Calculated properties

When SnAg₂MgSe₄ (space group I-42m) (+0.5% isotropic strain within the (100) plane) is calculated with DFT-PBEsol (remark: without LO-TO splitting), the highest phonon wavenumber at q = 0 (without LO–TO splitting) is 274 cm⁻¹.
When Ba5Ta4O15 (space group P-3m1) (+3% biaxial strain in the (0001) plane, other dimensions held) is calculated with HSEsol, the computed direct gap Eg,dir is 4.369 eV.
When AlNi₂Mo (space group P4/mmm) (strained +4.5% in shear between [110] and [001]) is calculated with DFT (r2SCAN), the D(E) averaged from about 0.2 eV below to about 0.2 eV above EF is 0.757 states/eV per atom, the average electron speed at the Fermi level is 3.830 10⁵ m/s, the strain energy is 12.18 meV per atom and the shearing stress is 7.065 GPa.
When Rb₂Te₅ (space group C2/m) is calculated with DFT (r2SCAN), the computed direct gap Eg,dir is 0.846 eV.
When B8 AlP is calculated with DFT-PBEsol, the volume per atom is 15.9 A^3/atom.
We ran hybrid DFT (HSE06) on Nb₂Ta₂GeSi (space group P4mm) (at the lattice parameters of Ta₂Zr₂GeSi) and found that its softest optical mode frequency at q = 0 (negative if unstable) is 60.98 cm⁻¹.
When Mo4CoSi (space group I422) is calculated with WC, the D(E) averaged from about 0.2 eV below to about 0.2 eV above EF is 1.012 states/eV per atom.
When KCl (space group Cmcm) is calculated with r2SCAN+D4, the volume per atom is 38.2 A^3/atom. As measured, KCl (Fm-3m) has a volume of 31.15 Å³/atom (diffraction).
We ran TASK on Al2NP (space group P-4m2) (-2.4% uniaxial strain along [100]) (remark: doubtful: the average over energy may be far from the value at the Fermi level itself, and can even change the other way) and found that its D(E) averaged from about 0.2 eV below to about 0.2 eV above EF is 0.061 states/eV per atom.
When CaOF (space group C2/m) is calculated with N12, the computed direct gap Eg,dir is 4.299 eV.
We ran rev-vdW-DF2 on SnO (space group Pmn2₁) (strained +2.4% in shear between [100] and [001]) (remark: doubtful: it relaxed to a cell whose proportions differ from the given one's by over 8%) and found that its computed band gap is 1.52 eV. Measurements on unstrained SnO (P4/nmm) find a band gap of 0.7 eV (indirect, approximate).
We ran DFT (r2SCAN) on AuBaGe (space group P6₃/mmc) and found that its lattice constant a is 4.457 angstrom, its c is 9.849 angstrom, its ρ_calc is 7.976 g/cm3 and its average nearest-neighbor distance is 2.903 angstrom.
When SrAs2S4 (space group P1) is calculated with optB88-vdW, the ΔHf is -0.84 eV/atom.
When AlGa₃PSb₃ (space group Amm2) (at the lattice parameters of Ga₃AlPAs₃) is calculated with HISS, the computed band gap is 0.89 eV.
We ran DFT (r2SCAN) on TaLi₃Se₂Te₂ (space group Cmm2) (ε_[010] = -0.75%, uniaxial) and found that its volume per atom is 33.4 A^3/atom.
We ran hybrid DFT (HSE06) on FeScBa₂O₆ (space group Fm-3m) (remark: not the ground state) and found that its computed band gap is 1.79 eV.